First-principles data

We ran GGA-PBEsol on tetragonal Hg₆Si₂Sm₇ (I4/mmm, No. 139) and found that its PBEsol energy gap between non-f states at the valency found in the Hubbard-I limit is 0.0 eV. We ran r²SCAN+D4 on cubic sulfur(IV) fluoride (SF₄) (I-43m, No. 217) and found that its volume per atom is 15.2 Å3/atom. When orthorhombic AlSbTe (Ima2, No. 46) is calculated with r²SCANh, the computed band gap is 2.08 eV. When monoclinic IrP₃Si₃ (Cm, No. 8) is calculated with DD-r²SCANH with spin-orbit coupling, the computed band gap is 1.82 eV. Experiment gives it a smallest direct gap of 1.8 eV (powder, diffuse reflectance). When hexagonal CsO₂Tl (P6₃/mmc, No. 194) is calculated with r²SCAN, the clamped-ion permittivity ε_∞ computed with the r2SCAN functional is 5.12. We ran GGA-PBE on cubic Au₄Cs₂Si (F-43m, No. 216) and found that its net magnetization is 0.00 μ_B/atom. We ran r²SCAN on TmPt3Ag2 (R3m) and found that its D_calc is 15.01 g/cm3, its signed distance to the hull of all other phases (positive above) is 149 meV per atom and its DOS at the Fermi level is 0.33 per eV per atom. We ran r²SCAN+rVV10 on triclinic Bi₂₅Cl₂₇O₂₄ (P1, No. 1) and found that its G is 20 GPa and its Young modulus is 51 GPa. When orthorhombic barium bismuth oxide (BaBiO₃) (Imma, No. 74) is calculated with r²SCAN, the net magnetization is 0.00 μ_B/atom. We ran r²SCAN on Hg4S3 (Pm-3n) and found that its volume per atom is 27.6 Å3/atom. When cubic Fe₂Sc (Fd-3m, No. 227) (transition: Curie) is calculated with PBE force theorem, Monte Carlo, the Curie temperature from the magnetic force theorem is 830 K. As measured, Fe2Sc (C14 MgZn2 type, P63/mmc) has a Curie temperature of 545 K (polycrystal, Faraday magnetization). When orthorhombic As₂BaRb₄ (Pnma, No. 62) is calculated with r²SCAN+rVV10, the formation energy per atom is -0.63 eV/atom. We ran r²SCAN on LiVO2 (P63/mmc) and found that its net magnetization is 0.00 μ_B/atom. We ran r²SCAN on rock-salt NaBr (Fm-3m) and found that its incompressibility is 23 GPa. As measured, it has a bulk modulus of 20.31 GPa (NaCl structure, Murnaghan fit to 45 kbar, piston displacement compression). When orthorhombic C₄CrSc₂Ti (Immm, No. 71) is calculated with GGA-PBE, the incompressibility is 188 GPa. We ran r²SCAN on rhombohedral silicon diphosphate (SiP₂O₇) (R-3, No. 148) and found that its net magnetization is 0.00 μ_B/atom.